Simulation summary

| crystal | space group | system | functional | remark | calculated bandgap [eV] | observed |
|---|---|---|---|---|---|---|
| K2SnBrClI4 | I4mm | - | DFT-PBEsol | - | 0.3 | - |
| orthorhombic InAlN2 | Pna21, #33 | uniaxial strain ε = +2% along [010] | DFT-HSE06 | - | 2.7 | Al0.5In0.5N (alloy, wurtzite, P63mc): optical gap = 2.56 eV (film, sputtered on sapphire, degenerate n-type 10^20-10^21 cm-3, Burstein-Moss shifted) |
| VSiC2 | P63mc | -0.75% uniaxial strain along [1-100] | DFT (LDA) | - | 0.0 | - |
| trigonal Hg2SeTe | P3m1, #156 | uniaxial strain ε = +1% along [11-20] | revPBE | doubtful: the gap is so narrow that the bands may be crossed or inverted | 0.0 | - |
| monoclinic Hf2SeTe3 | Pm, #6 | - | DFT-PBEsol | - | 0.0 | - |
| orthorhombic CaLaAl8 | Cmmm, #65 | - | DFT-PBEsol | - | 0.0 | - |
| Ba2SrTi3O9 | Amm2 | - | DFT-PBEsol | - | 2.0 | - |
| BaSrNCl | R3m | on the lattice of BaSrNBr | DFT-PBE | - | 1.7 | - |
| YHf2Ta | Pmm2 | - | LDA (VWN) | - | 0.0 | - |
| 1T-SnSe2 | - | - | PBE+D3 | - | 0.5 | band gap = 1.03 eV (CdI2 type, single crystal, 77 K, indirect, forbidden transitions, phonon energy ignored, optical absorption edge) |
| fluorite-type SnO2 | Fm-3m, #225 | - | WC | - | 0.2 | SnO2 (rutile, P42/mnm): band gap = 3.8 eV (powder, UV-vis-NIR diffuse reflectance) |
| LiMn3Fe2O8 | R3m | at 6 GPa | revTPSS | - | 0.0 | - |